DFT results

formula & symmetry & case & experiment & theory & remark & result \\
\hline
WSeTe & - & sheet, in-plane strain: -1.2%, biaxial & - & WC & - & theoretical electronic band gap 1.41 eV \\
hexagonal Ni2In & - & under an applied pressure of 4 GPa & Ni2In (P63/mmc) at ambient pressure: volume 13.56 Å³/atom (diffraction) & PET-MAD-S 1.6 (machine-learned potential) & - & V/N 13.2 A^3/atom \\
NaBiS2 & R-3m, No. 166 & ε_biax = +1.6% in the (0001) plane & - & r²SCAN+D3(BJ) & doubtful & orientationally averaged effective hole mass (harmonic average) 0.804 m_0 \\
fcc Mo & - & - & Mo (Im-3m): volume 15.57 Å³/atom (diffraction) & rVV10 & - & V/N 16.4 A^3/atom \\
ordered In1.5Al0.5O3 & R3, No. 146 & ε_biax = +0.8% in the (0001) plane & - & PBE & - & total energy per atom referenced to zero strain 1.497 meV per atom; half-trace of the in-plane stress tensor (compression negative) 2.749 GPa \\
ScBSb2 & Cm, No. 8 & - & - & MACE-MPA-0 (machine-learned potential) & - & G_VRH 21.52 GPa; E_VRH 55.21 GPa \\
S2MoO9 & Cmmm, No. 65 & - & - & PBE & - & DOS within ~0.4 eV of EF 0.299 states/eV per atom \\
Ru2CoPdSi8 & R3m, No. 160 & - & - & PBEsol & - & DOS within ~0.4 eV of EF 0.365 states/eV per atom \\
In2CTe & R3m, No. 160 & ε_biax = +2% in the (0001) plane & - & PBEsol & - & V/N 24.9 A^3/atom \\
LaAu2Si2 & I4/mmm & on the lattice of LaCu2Si2 & - & PBE & - & theoretical electronic band gap 0.00 eV \\
NaAgS & I4/mmm, No. 139 & - & - & MACE-MPA-0 (machine-learned potential) & - & G_VRH 6.41 GPa; E_VRH 17.72 GPa; second-order elastic constant C11 33.25 GPa; second-order elastic constant C12 28.39 GPa; second-order elastic constant C13 13.42 GPa; second-order elastic constant C33 49.00 GPa \\
NdMn2Si2 & I4/mmm & +2% uniaxial strain along [001] & unstrained NdMn2Si2 (I4/mmm): a = 3.996, c = 10.478 Å (diffraction) & PBEsol & - & cell length a 3.850 Å; lattice parameter c 10.66 Å; mass density 6.519 g cm⁻³; average nearest-neighbor distance 2.485 Å; minimum first-shell distance around Mn 2.350 Å; maximum first-shell bond length around manganese 2.350 Å \\